* Sr2MnO3 (space group C2/c), +1% biaxial strain in the (001) plane: DFT-PBEsol (remark: not the ground state) magnetic moment 0.83 μB/atom
* Mn4FePtNi4 (space group P4mm): AM05 magnetic moment 1.97 μB/atom
* Li4FeN2 (space group Immm): DFT-r2SCAN (remark: doubtful: this method may have relaxed the cell to another structure than the given one) magnetic moment 0.36 μB/atom
* Mg2HgMnTe4 (space group P3m1): LDA (VWN) (remark: not the ground state) magnetic moment 0.62 μB/atom
* Ni5Ge (space group Cmme), spins ferromagnetic: DFT-r2SCAN magnetic moment 0.28 μB/atom
* V3Fe4 (space group I4/mmm): DFT-PBEsol (remark: doubtful) magnetic moment 0.86 μB/atom
* MgMn3Te4 (space group P-43m): BLYP (remark: not the ground state) magnetic moment 1.88 μB/atom
* Co4PdCu (space group P-6), +1.6% uniaxial strain along [11-20], other dimensions held: TM magnetic moment 1.23 μB/atom
* Pb2RuTaO6 (space group P4/mmm), +1% biaxial strain in the (110) plane: AM05 magnetic moment 0.08 μB/atom
* EuPd3In3 (space group Pmmn): PBE+U magnetic moment 1.02 μB/atom
* VMn2Si (space group P4/mmm), +1.5% biaxial strain in the (001) plane: DFT-PBEsol magnetic moment 0.22 μB/atom
* Co6BGa2 (space group P-62m): DFT-r2SCAN magnetic moment 0.98 μB/atom
* Na2FeGeS4 (space group C2), spins 120° spiral: LDA+U magnetic moment 0.00 μB/atom
* K2MnCl4Br2 (space group I4/mmm): N12 magnetic moment 0.33 μB/atom
* Nb4Mn4Ru4Al3Ga (space group P-43m): optB88-vdW magnetic moment 0.23 μB/atom
* MnNi6Ga (space group P-6m2): WC magnetic moment 0.65 μB/atom
* full-Heusler MnFe2Si, -1% biaxial strain in the (001) plane: DFT-HSE06 magnetic moment 1.83 μB/atom [lab value: unstrained MnFe2Si (L2_1, Fm-3m): saturation moment per atom = 0.583 μB]
* MnPtCu2 (space group I4/mmm), spins up-up-down: DFT-PBEsol magnetic moment 0.34 μB/atom
* TiAlO3 (space group Pnma): DFT-HSE06 magnetic moment 0.20 μB/atom
* Mn2Au4Pd3 (space group C2/m): DFT-HSE06 (remark: not the ground state) magnetic moment 1.04 μB/atom
* hexagonal Mn3Ge: LDA+SOC magnetic moment 1.43 μB/atom [lab value: Mn3Ge (D0_22, I4/mmm): saturation moment per atom = 0.23 μB (298 K, composition Mn3.4Ge)]
* MnCo4Pd (space group P3m1): DFT (LDA) magnetic moment 0.91 μB/atom
* TbPtC2 (space group Amm2), -2% uniaxial strain along [100]: DFT-r2SCAN (remark: doubtful: the cells may be in different spin or electronic states, so their differences needn't come from the stated change) magnetic moment 1.46 μB/atom
* CoNi4Ag3 (space group P4mm): WC magnetic moment 0.49 μB/atom
* NiPt (space group Amm2), +0.5% uniaxial strain along [001]: MS2 magnetic moment 0.66 μB/atom [lab value: unstrained Ni0.5Pt0.5 (alloy, Fm-3m): saturation moment per atom = 0.22 μB (average moment per atom)]
* Ta4CoW5 (space group P4/mmm), on the lattice of Ta4NbW5: DFT-HSE06 magnetic moment 0.21 μB/atom
* Co3Al (space group P4/mmm): DFT (LDA) magnetic moment 0.80 μB/atom
* HfTiIr2Co2Ga2 (space group P-4m2), on the lattice of HfMnIr2Co2Ga2: DFT-PBEsol magnetic moment 0.23 μB/atom
* Cs2ReF6 (space group P-3m1), +1.5% biaxial strain in the (0001) plane: DFT-r2SCAN magnetic moment 0.33 μB/atom
* MnNiGe (space group P63/mmc), spins 90° spiral: rVV10 magnetic moment 0.00 μB/atom
* Sr2CuF6 (space group Cmce), +0.5% uniaxial strain along [100]: DFT-PBEsol magnetic moment 0.11 μB/atom
* CoNi5Al2 (space group I4/mmm), on the lattice of Ni5PtAl2: DFT-HSE06 magnetic moment 0.48 μB/atom